Calculated properties

NaBiO2 (C2/c) / DFT (r2SCAN) / volume: 16 A^3/atom [experiment: volume = 15.60 Å³/atom (diffraction)]
lithium iron nitride (Li3FeN2) (Ibam) / DFT (PBE) / volume: 9 A^3/atom
ordered WReSe0.5Te3.5 (P3m1) / r2SCAN+rVV10 / volume: 25 A^3/atom
AgInAu2Sn intermetallic (P3m1), at 2 GPa / revPBE / volume: 23 A^3/atom
zirconium nickel silicide ZrNiSi2 (Pmn21), -1% biaxial strain in the (010) plane / MACE-MPA-0 (machine-learned potential) / volume: 14 A^3/atom
CoPd2Si6 (P-3m1) / DFT (PBE) / volume: 15 A^3/atom
Sn2HfGeO8 (Pm) / SevenNet-l3i5 (machine-learned potential) / volume: 13 A^3/atom
ordered InP0.25As0.25Sb0.5 (R3m) / DFT (PBEsol) / volume: 31 A^3/atom